Simulation summary

compound  symmetry  case  functional  result  experiment
L12 TiPt₃  Pm3̄m  -  PET-OMat-S (machine-learned potential)  volume 15 Å³ per atom  volume = 14.80 Å³/atom (diffraction)
tetragonal BaO₂  -  under biaxial strain of +1.2% in the (001) plane  GGA-PBEsol  lowest Γ-point phonon frequency excluding acoustic modes (imaginary reported as negative) 132.4 cm⁻¹  -
frankdicksonite (BaF₂)  -  -  DFT-LDA  CBM effective mass 0.47 m_0  -
GaN  -  -1% strain applied along the [0001] axis  DFT-LDA  volume 11 Å³ per atom  unstrained GaN (P63mc): volume = 11.52 Å³/atom (diffraction)
TaW3  Cmmm  -  GGA-PBEsol  bulk modulus B 292 GPa  -
antiperovskite Sc3InC  Pm-3m  -  GGA-PBEsol  G_Hill 87.76 GPa; polycrystalline Young's modulus (Hill) 206.1 GPa; elastic modulus C11 230.7 GPa; elastic modulus C12 42.81 GPa; elastic modulus C44 83.85 GPa; Poisson's ratio (Voigt–Reuss–Hill average) 0.174  -
Ga₂AlP₂Sb  I4̄m2  -  DFT-LDA  formation energy -0.3 eV/atom  -
Na2O  Fm-3m  at 2.5 GPa  r2SCAN meta-GGA  theoretical minimum direct energy gap 2.767 eV  -